First-principles data

* wurtzite AlN (P63mc): BEEF-vdW E<sub>form</sub> -1.4 eV/atom; vs measured: formation enthalpy -76.5 kcal/mol (298 K)
* pyrite-type MnSe2 (Pa-3), on the r2SCAN structure: LC-ωPBE calculated minimum direct energy gap 6.62 eV
* CoF2 (P42/mnm): B3LYP E<sub>form</sub> -2.6 eV/atom; vs measured: formation enthalpy -671.5 kJ/mol, or -2.32 eV/atom (298.15 K)
* Ba<sub>6</sub>Al<sub>4</sub>(B<sub>6</sub>O<sub>13</sub>)(B<sub>6</sub>O<sub>14</sub>)(BO<sub>3</sub>)<sub>2</sub> (P-1, triclinic): rVV10 calculated band gap 4.2 eV
* Cs<sub>2</sub>HgSn<sub>3</sub>S<sub>8</sub> (P2<sub>1</sub>2<sub>1</sub>2<sub>1</sub>, orthorhombic), lattice parameters and atomic positions from r2SCAN+rVV10: GLLB-SC calculated band gap 3.2 eV; vs measured: band gap 2.72 eV (orthorhombic)
* cubic Laves phase LaRu<sub>2</sub>: revPBE mean atomic volume 19 A^3/atom; vs measured: volume 19.49 Å³/atom (diffraction)
* pyrite-type RhSe<sub>2</sub> (Pa-3, cubic), structure relaxed at the r²SCAN level: HSE calculated band gap 0.0 eV; vs measured: RhSe2 (IrSe2 structure, Pnma): optical gap 0.6 eV (polycrystal, n-type)
* sulvanite Cu<sub>3</sub>NbS<sub>4</sub>: r2SCAN0 mean atomic volume 21 A^3/atom; vs measured: volume 20.80 Å³/atom (294 K, diffraction)
* ScAu<sub>2</sub> (I4/mmm, tetragonal): B3LYP E<sub>form</sub> -0.9 eV/atom; vs measured: formation enthalpy -250.2 kJ/mol (high-temperature direct synthesis calorimetry)
* rock-salt BaTe (Fm-3m): r2SCAN0 mean atomic volume 44 A^3/atom; vs measured: volume 42.62 Å³/atom (diffraction)
* Na1 O6 Sc1 Se2 (Pnma): AM05 mean atomic volume 15 A^3/atom; vs measured: volume 14.24 Å³/atom (298 K, diffraction)
* NaCl-type LiI: PET-OMat, harmonic, on a structure that the potential relaxed and DFT didn't TO(Γ) frequency 121 cm⁻¹; vs measured: zone-centre TO phonon 144 cm⁻¹ (NaCl structure)
* lawrencite (FeCl2) (R-3m): HSEsol mean atomic volume 23 A^3/atom; vs measured: volume 21.91 Å³/atom (diffraction)
* Ca(OH)2 (P-3m1): rev-vdW-DF2 incompressibility 37 GPa; vs measured: bulk modulus 37.8 GPa (powder, static compression)
* YAuGe (P6<sub>3</sub>mc, hexagonal): r2SCAN+D3 lattice parameter a 4.407 Å, cell parameter along the c axis 7.333 Å; vs measured: a = 4.406, c = 7.301 Å (single crystal, 295 K, single-crystal X-ray diffraction)
* θ-CuAl<sub>2</sub> (I4/mcm, tetragonal): HSE mean atomic volume 15 A^3/atom; vs measured: volume 14.96 Å³/atom (diffraction)